When hcp Cu (space group #194) is calculated with MACE-MPA-0 (machine-learned potential) (remark: without LO-TO splitting), the top zone-centre optical mode is 236 cm^-1.

When Hf3SiO8 (space group Cmmm) is calculated with DFT (PBEsol) (remark: without LO-TO splitting), the top zone-centre optical mode is 830 cm^-1.

When hexagonal indium gold telluride InAuTe (space group #194) is calculated with PET-OMat-S (machine-learned potential) (remark: without LO-TO splitting), the top zone-centre optical mode is 119 cm^-1.

When trigonal ordered In0.5Ga0.5Sb (space group #156) is calculated with DFT (PBEsol) (remark: without LO-TO splitting), the top zone-centre optical mode is 205 cm^-1.

When a free-standing 2D crystal of molybdenum sulfide MoS2 (in-plane strain: +0.8%, biaxial) is calculated with DFT (PBEsol) (remark: without LO-TO splitting), the top zone-centre optical mode is 469 cm^-1.

We ran DFT (PBEsol) on tetragonal TaNbCN (space group #123) (remark: without LO-TO splitting) and found that its top zone-centre optical mode is 573 cm^-1.

When cubic BaSnO3 (space group #221) (-1.5% axial strain in the [110] direction) is calculated with DFT (PBEsol) (remark: without LO-TO splitting), the top zone-centre optical mode is 636 cm^-1. Experiment gives BaSnO3 (cubic perovskite, Pm-3m) a highest zone-centre phonon of 723 cm⁻¹ (single crystal, LO3 mode, flux-grown, far-IR spectroscopy).

We ran PET-OMAD-S (machine-learned potential) on hexagonal yttrium gallium phosphide Y2GaP3 (space group #187) (remark: without LO-TO splitting) and found that its top zone-centre optical mode is 292 cm^-1.

We ran DFT (PBEsol) on orthorhombic zirconium silicide ZrSi (space group #65) (remark: without LO-TO splitting) and found that its top zone-centre optical mode is 329 cm^-1.

We ran MACE-MPA-0 (machine-learned potential) on hexagonal aluminum germanide Al3Ge (space group #194) (remark: without LO-TO splitting) and found that its top zone-centre optical mode is 218 cm^-1.

When rock-salt ZrN (space group Fm-3m) (-0.75% biaxial strain in the (001) plane) is calculated with PET-MAD-S 1.6 (machine-learned potential) (remark: without LO-TO splitting), the top zone-centre optical mode is 493 cm^-1.

We ran MACE-MPA-0 (machine-learned potential) on tetragonal magnesium strontium oxide MgSrO4 (space group #97) (remark: without LO-TO splitting) and found that its top zone-centre optical mode is 791 cm^-1.

When NbAl5 (space group P6322) (+1.6% uniaxial strain along [0001]) is calculated with DFT (r2SCAN) (remark: without LO-TO splitting), the top zone-centre optical mode is 360 cm^-1.

When trigonal TiTaCSn (space group #156) is calculated with SevenNet-l3i5 (machine-learned potential) (remark: without LO-TO splitting), the top zone-centre optical mode is 704 cm^-1.

We ran MACE-MPA-0 (machine-learned potential) on Ag2InAl3 (space group Fmm2) (remark: without LO-TO splitting) and found that its top zone-centre optical mode is 245 cm^-1.

We ran PBE+D3(BJ) on Ga2TeSe (space group R3m) (-1.5% biaxial strain in the (0001) plane, other dimensions held) (remark: without LO-TO splitting) and found that its top zone-centre optical mode is 300 cm^-1.

We ran MACE-MPA-0 (machine-learned potential) on cubic perovskite BaTiO3 (under an applied pressure of 4 GPa) (remark: without LO-TO splitting) and found that its top zone-centre optical mode is 456 cm^-1. In experiments on BaTiO3 (tetragonal perovskite, P4mm) at ambient pressure, the highest zone-centre phonon is 520 cm⁻¹ (powder, 300 K, Raman spectroscopy).

When orthorhombic intermetallic TiTaCoAl (space group #47) is calculated with PET-OMat-S (machine-learned potential) (remark: without LO-TO splitting), the top zone-centre optical mode is 391 cm^-1.

We ran SevenNet-0 (machine-learned potential) on rhombohedral intermetallic Ru2NiAgAl4 (space group #166) (remark: without LO-TO splitting) and found that its top zone-centre optical mode is 284 cm^-1.

We ran PET-OMat-S (machine-learned potential) on orthorhombic yttrium rhenium osmium silicide YReOs2Si2 (space group #65) (remark: without LO-TO splitting) and found that its top zone-centre optical mode is 438 cm^-1.

We ran PET-MAD-S 1.6+D3(BJ) (machine-learned potential) on PbSnPBi (space group R3m) (remark: without LO-TO splitting) and found that its top zone-centre optical mode is 351 cm^-1.

We ran PET-OMAD-S (machine-learned potential) on B2 ScRu ((111) in-plane biaxial strain of +1%) (remark: without LO-TO splitting) and found that its top zone-centre optical mode is 218 cm^-1.

When hexagonal cadmium sulfide CdS (space group #186) (cell parameters taken from CdSe) is calculated with SevenNet-l3i5 (machine-learned potential) (remark: without LO-TO splitting), the top zone-centre optical mode is 234 cm^-1. In the lab, CdS (F-43m) shows a highest zone-centre phonon of 246 cm⁻¹ (film, 4.1 nm, 100 K, in situ resonant Raman).

When trigonal lead cadmium iodide PbCdI4 (space group #156) ((0001) in-plane biaxial strain of +2.4%) is calculated with DFT (LDA) (remark: without LO-TO splitting), the top zone-centre optical mode is 136 cm^-1.